Simulation summary

HfWTi3C5 (space group R3m), +2% uniaxial strain along [0001] by DFT (PBEsol) -> lattice constant a 3.073 Å, lattice constant c 38.62 Å, density 8.930 g/cm³, mean distance to the nearest neighbour 2.178 Å, shortest distance from C to its first shell of neighbours 2.164 Å, longest distance from C to its first shell of neighbours 2.283 Å
Ni3Ag3In2 intermetallic (space group R3m), at 20 GPa by DFT (PBEsol) -> lattice constant a 4.244 Å, lattice constant c 20.82 Å, density 11.19 g/cm³, mean distance to the nearest neighbour 2.539 Å, mean distance from the In site to its 14 nearest neighbours 2.773 Å
SrPbCuO3 (space group Imm2), at 5 GPa by DFT (PBEsol) -> lattice constant a 3.436 Å, lattice constant b 3.890 Å, lattice constant c 12.51 Å, density 8.070 g/cm³, mean distance to the nearest neighbour 2.107 Å, shortest distance from Sr to its first shell of neighbours 2.467 Å
MgZn3O4 (magnesium zinc oxide) (space group Amm2), -2% uniaxial strain along [100] by DFT (PBEsol) -> lattice constant a 3.198 Å, lattice constant b 7.871 Å, lattice constant c 7.860 Å, density 4.774 g/cm³, mean distance to the nearest neighbour 1.940 Å, shortest distance from Zn to its first shell of neighbours 1.937 Å
HfTiN (hafnium titanium nitride) (space group Cmmm), -3% uniaxial strain along [010] by DFT (PBEsol) -> lattice constant a 6.996 Å, lattice constant b 7.266 Å, lattice constant c 3.146 Å, density 9.981 g/cm³, mean distance to the nearest neighbour 2.110 Å, shortest distance from N to its first shell of neighbours 2.101 Å
t-zirconia, at 2 GPa by DFT (PBE) -> lattice constant a 3.612 Å, lattice constant c 5.247 Å, density 5.978 g/cm³, mean distance to the nearest neighbour 2.079 Å; vs experiment: ZrO2 (tetragonal, P42/nmc) at ambient pressure: a = 5.11 Å (face-centred fluorite-type cell), density = 6.078 g/cm³ (powder, X-ray density, XRD)
cadmium indium selenide (space group I-42m), -1.2% biaxial strain in the (001) plane by DFT (PBEsol) -> lattice constant a 5.702 Å, lattice constant c 11.93 Å, density 5.633 g/cm³, mean distance to the nearest neighbour 2.608 Å, shortest distance from In to its first shell of neighbours 2.602 Å, longest distance from In to its first shell of neighbours 2.602 Å; vs experiment: unstrained CdIn2Se4 (P-42m): density = 5.54 g/cm³ (direct experimental density, not x-ray)
NbWS4 (niobium tungsten sulfide) (space group P-6m2) by PBE+D3(BJ) -> lattice constant a 3.225 Å, lattice constant c 11.99 Å, density 6.229 g/cm³, mean distance to the nearest neighbour 2.435 Å
Ag2InSn intermetallic (space group P-6m2), +0.75% uniaxial strain along [0001] by DFT (PBE) -> lattice constant a 3.308 Å, lattice constant c 9.369 Å, density 8.401 g/cm³, mean distance to the nearest neighbour 2.999 Å, shortest distance from Ag to its first shell of neighbours 2.977 Å, longest distance from Ag to its first shell of neighbours 3.308 Å
CoNiZnF6 (cobalt nickel zinc fluoride) (space group P4_2nm) by PBE+U -> lattice constant a 4.752 Å, lattice constant c 9.503 Å
Mn2SbNbO6 (space group Cmcm) by PBE+U -> lattice constant a 8.391 Å, lattice constant b 13.52 Å, lattice constant c 5.636 Å
AlB2-type yttrium diboride, +1.6% biaxial strain in the (0001) plane by DFT (PBE) -> lattice constant a 3.345 Å, lattice constant c 3.826 Å, density 4.951 g/cm³, mean distance to the nearest neighbour 2.194 Å, shortest distance from Y to its first shell of neighbours 2.718 Å, longest distance from Y to its first shell of neighbours 2.718 Å; vs experiment: unstrained YB2 (AlB2 type, P6/mmm): a = 3.29, c = 3.835 Å, density = 5.05 g/cm³ (calculated from lattice parameters)
In3Ga2AlN6 (indium gallium aluminum nitride) (space group Cm), -0.5% uniaxial strain along [001] by DFT (PBE) -> lattice constant a 12.46 Å, lattice constant b 3.374 Å, lattice constant c 8.034 Å, density 6.055 g/cm³, mean distance to the nearest neighbour 2.014 Å, shortest distance from N to its first shell of neighbours 1.905 Å
GaVS2Se2 (space group Pm) by PBE+D3(BJ) -> lattice constant a 5.688 Å, lattice constant b 3.299 Å, lattice constant c 6.223 Å, density 4.875 g/cm³, mean distance to the nearest neighbour 2.388 Å, β of the conventional cell 90.70 °
Co2ZrSi6 (cobalt zirconium silicide) (space group P-3m1), +2% biaxial strain in the (11-20) plane by DFT (PBE) -> lattice constant a 3.728 Å, lattice constant c 11.47 Å, density 4.630 g/cm³, mean distance to the nearest neighbour 2.363 Å, shortest distance from Zr to its first shell of neighbours 2.776 Å, longest distance from Zr to its first shell of neighbours 3.093 Å
Mn3PdSb12 (manganese palladium antimonide) (space group P-1) by DFT (PBE) -> lattice constant a 8.131 Å, lattice constant b 8.133 Å, lattice constant c 8.135 Å
Mn2NiCuSb2 (manganese nickel copper antimonide) (space group R3m), -0.8% uniaxial strain along [0001] by DFT (PBEsol) -> lattice constant a 4.187 Å, lattice constant c 20.32 Å, density 7.682 g/cm³, mean distance to the nearest neighbour 2.523 Å, shortest distance from Sb to its first shell of neighbours 2.511 Å, longest distance from Sb to its first shell of neighbours 2.957 Å
GeSnSeTe (space group P-6m2) by r²SCAN+rVV10 -> lattice constant a 3.887 Å, lattice constant c 20.99 Å, density 4.812 g/cm³, mean distance to the nearest neighbour 2.726 Å
MnFePt intermetallic (space group Fmm2), -4.5% uniaxial strain along [001] by DFT (PBE) -> lattice constant a 3.882 Å, lattice constant b 3.888 Å, lattice constant c 10.29 Å, density 13.08 g/cm³, mean distance to the nearest neighbour 2.537 Å, shortest distance from Fe to its first shell of neighbours 2.484 Å
K2NiF4-type calcium orthogermanate, at 5 GPa by DFT (PBEsol) -> lattice constant a 3.695 Å, lattice constant c 11.55 Å, density 4.564 g/cm³, mean distance to the nearest neighbour 1.960 Å, shortest distance from O to its first shell of neighbours 1.848 Å, longest distance from O to its first shell of neighbours 1.886 Å; vs experiment: Ca2GeO4 (K2NiF4 type, I4/mmm) at ambient pressure: a = 3.7, c = 11.88 Å (298 K, X-ray powder diffraction), density = 4.42 g/cm³ (298 K, X-ray density, X-ray powder diffraction)
SnGe3C4 (space group Pm) by DFT (PBE) -> lattice constant a 5.786 Å, lattice constant b 3.335 Å, lattice constant c 6.010 Å, density 5.817 g/cm³, mean distance to the nearest neighbour 1.812 Å
MgGeSb2 (space group Pna2_1), -0.5% biaxial strain in the (001) plane by DFT (PBEsol) -> lattice constant a 7.567 Å, lattice constant b 8.967 Å, lattice constant c 7.315 Å, density 4.556 g/cm³, mean distance to the nearest neighbour 2.670 Å, shortest distance from Ge to its first shell of neighbours 2.626 Å
marcasite-type ruthenium ditelluride by DFT (PBE) -> lattice constant a 5.365 Å, lattice constant b 6.488 Å, lattice constant c 4.080 Å, density 8.331 g/cm³, mean distance to the nearest neighbour 2.658 Å, shortest distance from Te to its first shell of neighbours 2.658 Å; vs experiment: a = 5.292, b = 6.404, c = 4.012 Å (diffraction, on the paper's own axes); RuTe2 (pyrite, Pa-3): density = 9.066 g/cm³
MoFeSn intermetallic (space group P6_3/mmc), -2% biaxial strain in the (0001) plane by DFT (PBEsol) -> lattice constant a 4.374 Å, lattice constant c 5.399 Å, density 10.04 g/cm³, mean distance to the nearest neighbour 2.583 Å, shortest distance from Mo to its first shell of neighbours 2.700 Å, longest distance from Mo to its first shell of neighbours 2.863 Å
HfSnS4 (hafnium tin sulfide) (space group P-3m1), +0.8% uniaxial strain along [11-20] by r²SCAN+D3(BJ) -> lattice constant a 3.641 Å, lattice constant c 11.79 Å, density 5.195 g/cm³, mean distance to the nearest neighbour 2.547 Å, shortest distance from S to its first shell of neighbours 2.536 Å, longest distance from S to its first shell of neighbours 2.570 Å
MgZn2O3 (space group Cm), +1% biaxial strain in the (010) plane by DFT (PBE) -> lattice constant a 12.06 Å, lattice constant b 3.266 Å, lattice constant c 7.822 Å, density 4.516 g/cm³, mean distance to the nearest neighbour 2.000 Å, shortest distance from O to its first shell of neighbours 1.984 Å
TiSi2O6 (space group C222), -2.25% biaxial strain in the (100) plane by DFT (PBEsol) -> lattice constant a 5.296 Å, lattice constant b 9.243 Å, lattice constant c 5.711 Å, density 2.377 g/cm³, mean distance to the nearest neighbour 1.644 Å, shortest distance from O to its first shell of neighbours 1.625 Å
K2Mn4Zn2O7 (space group P42/mnm) by PBE+U -> lattice constant a 11.24 Å, lattice constant c 3.460 Å
Ag2HgV2O7 (space group P-421m) by PBE+U -> lattice constant a 8.874 Å, lattice constant c 5.314 Å
Cr3MoO12 (chromium molybdenum oxide) (space group I4mm), at 6 GPa by DFT (PBEsol) (remark: doubtful) -> lattice constant a 6.983 Å, lattice constant c 8.020 Å, density 3.770 g/cm³, mean distance to the nearest neighbour 1.682 Å, mean distance from the Cr site to its first shell of neighbours 1.817 Å
CdMnFeO4 (cadmium manganese iron oxide) (space group Pnma) by PBE+U -> lattice constant a 9.449 Å, lattice constant b 3.073 Å, lattice constant c 10.61 Å
Ag2NiSn intermetallic (space group Pmmn), at 20 GPa by DFT (PBEsol) -> lattice constant a 4.398 Å, lattice constant b 5.311 Å, lattice constant c 4.911 Å, density 11.38 g/cm³, mean distance to the nearest neighbour 2.629 Å, shortest distance from Ni to its first shell of neighbours 2.611 Å